Simulation summary

Crystal; Symmetry; System; Theory; Remark; Result; experimental value
β-brass (CuZn); -; at p = 12 GPa; PBEsol; doubtful; density of states within about 0.2 eV of the Fermi level 0.234 states/eV per atom; -
LiH; Fm-3m; -; LDA; without LO-TO splitting; top optical phonon 649 cm-1; highest zone-centre phonon = 592 cm⁻¹ (zone-centre TO phonon)
PtRuAgAl; I-4m2, No. 119; in the unit cell of TiRuAgAl; PBEsol; -; "density of states within about 0.2 eV of the Fermi level 1.050 states/eV per atom; mean Fermi velocity 3.203 10⁵ m/s; spin polarisation near the Fermi level -5.22 %"; -
wurtzite BP; P6_3mc, No. 186; under biaxial strain of +2.4% in the (11-20) plane, other dimensions fixed; SCAN; doubtful; mean electron mass 0.35 m_e; unstrained BP (zincblende, F-43m): electron mass = 0.67 m_e (300 K)
MgCN2; R-3m, No. 166; -; PET-OMat-S (machine-learned potential); -; volume 11 Å³/atom; -
YScAl2N4; P4mm, No. 99; -; PET-OMat-S (machine-learned potential); -; lowest optical phonon at the zone centre (negative if imaginary) -237.4 cm⁻¹; -
scheelite-type SrMoO4; -; -; PBE; -; hole mass (harmonic mean over directions) 2.791 m_e; -
AlB2-type TaB2; P6/mmm, No. 191; -; PBE; -; volume 9 Å³/atom; volume = 8.81 Å³/atom (diffraction)
CdTe; -; uniaxial [111] strain of -1%; PET-OMat-S+D3(BJ) (machine-learned potential); -; "energy relative to the unstrained cell 0.376 meV/atom; uniaxial stress, positive in tension -0.379 GPa"; -
Al2Mo; P4/mmm, No. 123; -; PET-OMAD-S (machine-learned potential); -; "shear modulus (Hill average) 53.83 GPa; Young's modulus (Hill average) 139.1 GPa; highest zone-centre vibration of the computed cell 393.7 cm⁻¹; Poisson's ratio (Hill average) 0.292; longitudinal speed of sound in a polycrystal 6.428 km/s; transverse speed of sound in a polycrystal 3.482 km/s"; -
rutile IrO2; -; at p = 6 GPa; PET-OMAD-S (machine-learned potential); -; volume 10 Å³/atom; IrO2 (P42/mnm) at ambient pressure: volume = 10.68 Å³/atom (diffraction)
Ti2YN; P6_3/mmc, No. 194; -; PBEsol; -; "density 5.156 g/cm³; mean distance to the nearest neighbour 2.328 Å; lattice constant a 3.065 Å; lattice constant c 15.73 Å; mean distance from the Y site to its 12 nearest neighbours 3.203 Å"; -
Ti2CS; P6_3/mmc, No. 194; at p = 5 GPa; PBEsol; -; "resistivity from phonons at 300 K (in the basal plane) 12.72 μΩ cm; resistivity from phonons at 300 K (along c) 15.04 μΩ cm; electron-phonon coupling constant λ 0.112; electrons' mean free path at 300 K 22.12 nm"; Ti2CS (211 MAX phase, P63/mmc) at ambient pressure: resistivity = 52 μΩ cm (300 K)
VAs; P6_3/mmc, No. 194; -; PBEsol; -; "resistivity from phonons at 300 K (in the basal plane) 50.67 μΩ cm; resistivity from phonons at 300 K (along c) 30.51 μΩ cm; electron-phonon coupling constant λ 0.344; electrons' mean free path at 300 K 4.926 nm"; VAs (Pnma): resistivity = 473 μΩ cm (powder, 300 K, four-lead)
Li3Cu; Pm-3m, No. 221; -; r2SCAN; -; energy of formation 0.1 eV/atom; -
HfZrCN; P3m1, No. 156; -; PBEsol; -; "resistivity times mean free path, ρλ (mean over directions) 13.94 10⁻¹⁶ Ω m²; resistivity times mean free path, ρλ (in the basal plane) 21.78 10⁻¹⁶ Ω m²; resistivity times mean free path, ρλ (along c) 8.104 10⁻¹⁶ Ω m²; Poisson's ratio (Hill average) 0.242; longitudinal speed of sound in a polycrystal 6.702 km/s; transverse speed of sound in a polycrystal 3.911 km/s"; -
W3Ru; Pm-3m; -; PBEsol; -; energy of formation 0.3 eV/atom; -
rock-salt NaBr; Fm-3m, No. 225; at p = 1 GPa; LDA; without LO-TO splitting; top optical phonon 170 cm-1; NaBr (Fm-3m): highest zone-centre phonon = 135 cm⁻¹ (film, far-infrared transmission)
ordered Hg0.5Cd0.5S; P3m1, No. 156; -; PBE; -; theoretical smallest direct gap 0.174 eV; -
body-centered cubic V; -; at p = 8 GPa; LDA; -; "density of states within about 0.2 eV of the Fermi level 1.611 states/eV per atom; mean Fermi velocity 4.386 10⁵ m/s; Drude plasma energy (mean over directions) 9.086 eV; resistivity times mean free path, ρλ (mean over directions) 3.140 10⁻¹⁶ Ω m²"; V (Im-3m) at ambient pressure: plasma energy = 5.16 eV (Drude fit by eye to infrared optical constants)
Nb2AlC MAX phase; -; -; PBEsol; -; volume 14 Å³/atom; -
cubic ZrN; -; at p = 10 GPa; optB88-vdW; -; "density of states within about 0.2 eV of the Fermi level 0.327 states/eV per atom; mean Fermi velocity 10.31 10⁵ m/s; Drude plasma energy (mean over directions) 8.902 eV; resistivity times mean free path, ρλ (mean over directions) 6.556 10⁻¹⁶ Ω m²"; ZrN (Fm-3m): plasma energy = 7.35 eV (film, 295 K, Drude-Lorentz fit to published optical spectra)
cubic perovskite KTaO3; -; biaxial ε_∥ = -1.2%, (001) plane; PBEsol; -; "energy relative to the unstrained cell 6.258 meV/atom; mean in-plane stress, positive in tension -6.508 GPa"; -
Cu3Au-type PtCu3; -; biaxial ε_∥ = +1.5%, (111) plane; SevenNet-l3i5 (machine-learned potential); -; "energy relative to the unstrained cell 5.164 meV/atom; mean in-plane stress, positive in tension 4.116 GPa"; -
Au; -; biaxial ε_∥ = +1.5%, (110) plane; r2SCAN; doubtful; energy relative to the unstrained cell 2.934 meV/atom; -
ScAlN2; R3m; -0.8% uniaxial strain along [1-100]; BLYP; doubtful; hole mass (harmonic mean over directions) 2.265 m_e; -
B2NP; P-4m2, No. 115; biaxial ε_∥ = -1.5%, (001) plane; r2SCAN; -; "hole mass (harmonic mean over directions) 0.294 m_e; energy relative to the unstrained cell 6.883 meV/atom; mean in-plane stress, positive in tension -8.404 GPa"; -
B2 SrCd; -; -; LDA; -; "density of states within about 0.2 eV of the Fermi level 0.697 states/eV per atom; mean Fermi velocity 5.654 10⁵ m/s"; -
ZrIn3N4; Pm-3m, No. 221; -; PBE; -; energy of formation -0.1 eV/atom; -
LiCd2P2; I4/mmm, No. 139; in the unit cell of LiCu2P2; r2SCAN+rVV10; -; density of states within about 0.2 eV of the Fermi level 0.331 states/eV per atom; -
GaBNAs; P-6m2, No. 187; biaxial ε_∥ = -0.5%, (0001) plane; LDA; -; volume 15 Å³/atom; -
half-Heusler HfPdSn; F-43m; -; PET-OMAD-S (machine-learned potential); -; volume 21 Å³/atom; volume = 20.83 Å³/atom (diffraction)